orthorhombic Cu2AlGaO4 (space group #44), +1% biaxial strain in the (001) plane, other dimensions held; DFT (PBEsol); effective mass of electrons: 0.53 m0
monoclinic In2Ga3AlP6 (space group #8), at 6 GPa; GFN1-xTB (tight binding) (remark: doubtful: it relaxed to a cell whose proportions differ from the given one's by over 8%); average volume per atom: 18.9 Å³/atom
monoclinic TaZrSe4 (space group #10), on the lattice of TaPtSe4; PBE+D3(BJ); average DOS within approximately ±0.2 eV of the Fermi level: 0.400 states/eV per atom
hexagonal HfSiC2 (space group #186); PET-OMAD-S (machine-learned potential); formation energy per atom: -0.01 eV per atom
CsCl-type TlI (space group #221); DFT-LDA; average volume per atom: 33.3 Å³/atom; vs experiment: volume 36.99 Å³/atom (diffraction)
hcp Ag, started as hcp; DFT (PBEsol); isotropic aggregate V_P: 3.909 km/s; transverse acoustic velocity v_T in polycrystalline form: 1.817 km/s; Debye temperature from elastic wave velocities: 238.4 K; vs experiment: Ag (Fm-3m): longitudinal speed of sound 3.65 km/s (polycrystal, 295 K), transverse speed of sound 1.61 km/s (polycrystal, 295 K); Ag (phase not stated): Debye temperature 215 K (35 to 873 K, calorimetric, heat capacity Debye fit)
orthorhombic Ba2AgSi3 (space group #70), +1.2% uniaxial strain along [001]; DFT (PBE); largest Ba–ligand distance in the first coordination shell: 3.638 Å; mean lateral strain ε_lat: -0.190 %
hexagonal Hf3Co3Ge2Si (space group #174); SevenNet-0 (machine-learned potential); elastic modulus C44: 66.82 GPa; Poisson's ratio (Voigt–Reuss–Hill average): 0.367; isotropic aggregate V_P: 4.569 km/s; transverse acoustic velocity v_T in polycrystalline form: 2.091 km/s; Debye temperature from elastic wave velocities: 284.5 K
cubic CoRhPdSn (space group #216), at 15 GPa; DFT (PBE); average volume per atom: 14.2 Å³/atom
monoclinic GeSi2O6 (space group #5), +1.5% biaxial strain in the (100) plane; DFT (PBE); average volume per atom: 14.0 Å³/atom
InGaAl2P4 (space group P-4m2); PET-MAD-S 1.6 (machine-learned potential); average volume per atom: 21.7 Å³/atom
orthorhombic Ta3Nb3Sn2 (space group #25); DFT (PBEsol); average volume per atom: 18.2 Å³/atom
orthorhombic Ti2SiGeO8 (space group #44), on the lattice of Sn2SiGeO8; LAK; directionally averaged hole effective mass (harmonic mean): 1.779 m0
cubic Pb4Te3Se (space group #221), on the lattice of Ba4Te3Se; DFT (PBEsol); average distance from each atom to its closest neighbor: 3.431 Å; Pb-site bond length averaged over the 6 nearest neighbours: 3.431 Å
monoclinic Zn2InAl3O8 (space group #8), +1% uniaxial strain along [100]; DFT (PBE); cell parameter a: 17.44 Å; unit-cell parameter b: 3.173 Å; c-axis lattice parameter: 5.531 Å; crystal density: 4.967 g/cm^3; average distance from each atom to its closest neighbor: 1.933 Å; shortest center-to-vertex distance in the O coordination polyhedron: 1.823 Å
orthorhombic Cs2Pd2PtS4 (space group #69); MACE-MPA-0 (machine-learned potential); formation energy per atom: -0.78 eV per atom